| Crystal | Space group | Case | Functional | Result | experiment |
|---|---|---|---|---|---|
| chromium(III) vanadate | No. 12 | - | r²SCAN+U | shear modulus G 74 GPa; E 193 GPa | - |
| SrNaAs | No. 189 | - | DFT (r2SCAN) | lattice thermal conductivity along the most conductive direction at 300 K (BTE, r2SCAN) 3.06 W/m-K | - |
| AlCuSeS | No. 24 | - | r²SCAN's bands fitted to HSE06's (with spin-orbit coupling) | energy gap E_g of the band structure used, at the HSE06+SOC level 2.61 eV | - |
| Hf4AlN3(10-11) | No. 194 | - | DFT (r2SCAN) | surface energy γ 2.13 J/m2 | - |
| Cu3SiS4 | No. 31 | - | DFT (r2SCAN) | crystallographic density D_x 4.14 g/cc; ΔE vs. competing phases -13 meV atom⁻¹; crystal binding energy relative to isolated atoms 4.05 eV per atom; Fermi-level density of states 0.63 per eV per atom | - |
| Ta7Mo | Cmmm | - | r²SCAN+rVV10 | crystallographic density D_x 16.12 g/cc; ΔE vs. competing phases 15 meV atom⁻¹; crystal binding energy relative to isolated atoms 8.10 eV per atom; Fermi-level density of states 1.09 per eV per atom | - |
| NdBa2SbO6 | No. 148 | - | DFT (r2SCAN) | atomic volume 15.8 A^3/atom | NdBa2SbO6 (Fm-3m): volume 15.59 Å³/atom (diffraction) |
| GaTlSe3 | No. 14 | - | r²SCAN+rVV10 | crystallographic density D_x 5.98 g/cc; ΔE vs. competing phases 47 meV atom⁻¹; crystal binding energy relative to isolated atoms 3.19 eV per atom | - |
| AlGaAg2Te4 | No. 82 | - | AMSET without the carriers' screening of phonons (r²SCAN's bands fitted to HSE06's, with spin-orbit coupling) | hole mobility at 600 K (AMSET) 52 cm²/Vs; maximum p-type power factor at 600 K from AMSET 16.9 μW/(cm K²); Seebeck coefficient calculated with AMSET at 600 K and a hole concentration of 10¹⁹ cm⁻³ 339 uV/K; dimensionless figure of merit at 600 K, optimized over hole concentration, for an assumed phonon thermal conductivity 0.57; μ_h (AMSET, 600 K, second-best axis) 48 cm²/Vs; Fröhlich scattering rate for holes in the pristine material at 600 K 61.1 per ps | - |
| V2Ga4O9 | No. 165 | - | DFT (r2SCAN) | ΔE_f -2.23 eV per atom | - |
| Sc2YTe(112) | No. 63 | - | r²SCAN+rVV10 | surface energy γ 1.10 J/m2 | - |
| M'-yttrium orthotantalate | No. 13 | - | r²SCAN+rVV10 | magnetic moment per atom 0.00 μB/atom | - |
| Sc5O | No. 15 | - | DFT (r2SCAN) | crystallographic density D_x 3.27 g/cc; ΔE vs. competing phases 92 meV atom⁻¹; crystal binding energy relative to isolated atoms 4.81 eV per atom; Fermi-level density of states 0.85 per eV per atom | - |
| PbTiB2O6 | No. 148 | - | MPB, on r²SCAN with the gap of HSE06 | min. wavelength for anomalous dispersion (negative β_2) in a waveguide 699 nm | - |
| FeTaB(10-10) | No. 189 | - | DFT (r2SCAN) | surface energy γ 3.49 J/m2 | - |
| Sn7SiO16 | No. 71 | - | DFT (r2SCAN) | ΔE_f -1.94 eV per atom | - |
| FeLaGe3 | No. 107 | - | DFT (r2SCAN) | magnetic moment per atom 0.24 μB/atom | - |
| Cu2ZnInGaSe5 | C2221 | - | hybrid DFT (HSE06) | atomic volume 23.4 A^3/atom | - |
| MoTa4C4 | No. 156 | spin-orbit: if heavy | the Boltzmann equation for a metal (on r²SCAN's electron-phonon coupling, with PBEsol's spin-orbit correction) | ρ_ph(300 K) 39.63 uOhm cm; phonon-limited resistivity at 300 K along the most conductive direction (r2SCAN, with any spin-orbit correction) 36.14 uOhm cm; resistivity anisotropy ρ_max/ρ_min (r2SCAN, with any spin-orbit correction) 1.15; conduction-electron mean free path at 300 K calculated with r2SCAN plus any correction for spin-orbit interaction 2.8 nm; r2SCAN Drude scattering time τ of electrons at 300 K, including any SOC correction 4.6 fs; 300 K resistivity of 8-nm-wide square nanowires from r2SCAN, corrected for spin-orbit interaction where applicable 47.9 uOhm cm | - |
| WC-type zirconium monotelluride(21-31) | - | - | r²SCAN+rVV10 | surface energy γ 1.19 J/m2 | - |
| SrMnBiF | P4/nmm | - | DFT (r2SCAN) | B_0 46 GPa | - |
| SrCoSi | P4/nmm | - | DFT (r2SCAN) | atomic volume 22.9 A^3/atom | - |
| AlY2S | No. 63 | - | anisotropic Eliashberg theory in r²SCAN | anisotropic Eliashberg Tc with the r2SCAN functional (incl. SOC correction, if any) 0.7 K | - |
| CaCd3Se4 | P-43m | (110) surface | r²SCAN+rVV10 | surface energy γ 0.49 J/m2 | - |